Calculated properties

Q: What does SevenNet-0 (machine-learned potential) give for Na5In3O4 (I4/mmm, No. 139)?
A: The bulk modulus is 32 GPa.

Q: What does PET-MAD-S 1.6+D3(BJ) (machine-learned potential) give for a sheet of CdI2 (+1.6% biaxial strain in its plane)?
A: The strain energy per atom is 2.829 meV/atom and the avg. in-plane σ2D (tension > 0) is 0.526 N/m.

Task: estimate the MACE-MPA-0 (machine-learned potential) result for NbTaWC3 (P3m1, No. 156).
Answer: heat of formation -0.33 eV atom⁻¹

Task: estimate the PBE+D3(BJ) result for BiAgO2 (P4mm, No. 99) (remark: doubtful: the gap is so narrow that the bands may be crossed or inverted).
Answer: calculated band gap 0.09 eV

Q: What does PET-OMAD-S+D3(BJ) (machine-learned potential) give for GaInS2 (P63mc, No. 186) (remark: without LO-TO splitting)?
A: The highest Γ-point phonon frequency is 335 cm-1.

Task: estimate the GGA-PBE result for YGaIn2N4 (Cm, No. 8).
Answer: average Y-site bond length (4 nearest neighbors) 2.224 Å

Q: What does GFN1-xTB (tight binding) give for Al2Ga4P5As (Pmm2, No. 25)?
A: The volume per atom is 22.2 Å^3/atom.

Task: estimate the GGA-PBEsol result for MnS (R-3m, No. 166) (-1.6% equibiaxial strain in (0001)).
Answer: strain along the (0001) plane normal 1.479 %

Task: estimate the r²SCAN result for AlInO3 (P63/mmc, No. 194) (-1% equibiaxial strain in (10-10)).
Answer: volume per atom 10.8 Å^3/atom

Task: estimate the GGA-PBE result for V2KO5 (Pmmn, No. 59) (remark: doubtful).
Answer: effective mass of electrons 2.34 m₀

Q: What does r²SCAN give for ZrHfO4 (I-4m2, No. 119) (+1.5% shear, axes [110] and [001])?
A: The calculated minimum direct energy gap is 4.851 eV.

Experimentally, unstrained Ca3SbN (Pm-3m) has a volume of 22.87 Å³/atom (diffraction).
Q: What does GGA-PBE give for antiperovskite Ca3SbN (uniaxially strained by +2% along [110])?
A: The volume per atom is 23.6 Å^3/atom.

Task: estimate the GGA-PBE result for TlAgTe (Pnma, No. 62) (remark: doubtful).
Answer: effective mass of electrons 0.18 m₀

As measured, NbN (P-6m2) has a = 2.95, c = 2.772 Å (WC type, N-deficient, NbN0.80-NbN0.90). As measured, NbN (NaCl type, Fm-3m) has a density of 8.4 g/cm³.
Q: What does LDA give for WC-type NbN (P-6m2, No. 187)?
A: The density is 8.557 g/cc, the average distance from each atom to its closest neighbor is 2.196 Å, the lattice parameter a is 2.910 Å, the lattice parameter c is 2.829 Å and the minimum nearest-neighbour distance for Nb is 2.196 Å.

Q: What does RPBE give for NiPt3Si4 (Pm, No. 6) ((001) biaxial strain, ε∥ = +3%, ε⊥ = 0)?
A: The mean density of states in a window of roughly ±0.2 eV centred on EF is 0.288 states/eV per atom.

Q: What does GGA-PBEsol give for SnS2 (Fd-3m)?
A: The volume per atom is 23.1 Å^3/atom.

Q: What does GGA-PBEsol give for CrW4N5 (I4/m, No. 87) (P = 3 GPa) (remark: doubtful)?
A: The degree of spin polarisation around EF is 21.38 %.

Q: What does PBE+D3(BJ) give for MoW3S4Se4 (Pm, No. 6) (ε = +1.5% along [010], all other strain components zero) (remark: doubtful)?
A: The effective mass of electrons is 0.68 m₀.

Task: estimate the LDA result for cubic CaZrO3 (Pm-3m) (at 1.5 GPa) (remark: doubtful).
Answer: hole effective mass (harmonic mean over directions) 1.202 m₀

Task: estimate the GGA-PBE result for Ag5PS4Cl2 (Amm2, No. 38) (-0.8% equibiaxial strain in (010)).
Answer: calculated minimum direct energy gap 1.623 eV

In experiments on unstrained SiO2 (P3221), the volume is 12.56 Å³/atom (diffraction).
Q: What does Vashishta (force field) give for β-cristobalite SiO2 (I-42d, No. 122) (+0.5% equibiaxial strain in (001))?
A: The volume per atom is 14.6 Å^3/atom.

Q: What does MACE-MPA-0 (machine-learned potential) give for ScGeSbTe4 (Cmme) (+1.6% biaxial strain in the (001) plane)?
A: The volume per atom is 31.2 Å^3/atom.

Q: What does SevenNet-l3i5 (machine-learned potential) give for NbTa2Si6 (C222, No. 21) (P = 5 GPa)?
A: The volume per atom is 14.3 Å^3/atom.

Q: What does PBE+D3(BJ) give for WMoS4 (P-6m2, No. 187)?
A: The lattice parameter a is 3.151 Å, the lattice parameter c is 12.10 Å, the density is 6.513 g/cc and the average distance from each atom to its closest neighbor is 2.403 Å.

When unstrained WS2 (3R, R3m) is measured, the electronic permittivity is 6.8 (along c, 77 K, derived from reflectance at 0.83 um, liquid-nitrogen temperature). When unstrained WS2 (P63/mmc) is measured, the refractive index is 3.75 (at 1550 nm, in the basal plane, spectroscopic ellipsometry).
Q: What does PBE+D3(BJ) give for WS2 (P63/mmc, No. 194) (+2.4% equibiaxial strain in (0001))?
A: The lowest zone-center optical phonon frequency (negative if imaginary) is 28.35 cm-1, the orientationally averaged electronic relative permittivity εr,∞ is 11.94 and the direction-averaged n(0) is 3.455.

Q: What does GGA-PBEsol give for PdCrOSe (Pm, No. 6) (remark: doubtful: it includes the strain energy of another functional's geometry)?
A: The heat of formation is -0.65 eV atom⁻¹.

Q: What does HSE06@PBE give for Al2PAs (Cm)?
A: The calculated minimum direct energy gap is 2.502 eV.

When unstrained BN (hexagonal, AA' stacking, P63/mmc) is measured, the highest zone-centre phonon is 1367 cm⁻¹ (infrared spectroscopy).
Q: What does PET-OMAD-S (machine-learned potential) give for w-BN (-2.4% equibiaxial strain in (0001)) (remark: without LO-TO splitting)?
A: The highest Γ-point phonon frequency is 1155 cm-1.

Q: What does GGA-PBEsol give for Nb3CaBa2O9 (Cmmm, No. 65) (ε = +2% along [100], all other strain components zero)?
A: The mean density of states in a window of roughly ±0.4 eV centred on EF is 0.243 states/eV per atom, the strain energy per atom is 4.866 meV/atom and the applied uniaxial stress (σ > 0 for tension) is 5.781 GPa.

Q: What does r²SCAN give for AlY2Si2 (Immm, No. 71) (+1.5% equibiaxial strain in (001))?
A: The mean density of states in a window of roughly ±0.2 eV centred on EF is 0.454 states/eV per atom, the strain energy per atom is 5.016 meV/atom and the half-trace of the in-plane stress tensor (compression negative) is 2.578 GPa.

Task: estimate the CHGNet 0.3.0 (machine-learned potential) result for NbGaO2Se2 (Cmmm, No. 65).
Answer: volume per atom 16.9 Å^3/atom

Q: What does rSCAN give for CoAl (R-3m) (spins ferromagnetic)?
A: The magnetization M is 0.50 μB per atom.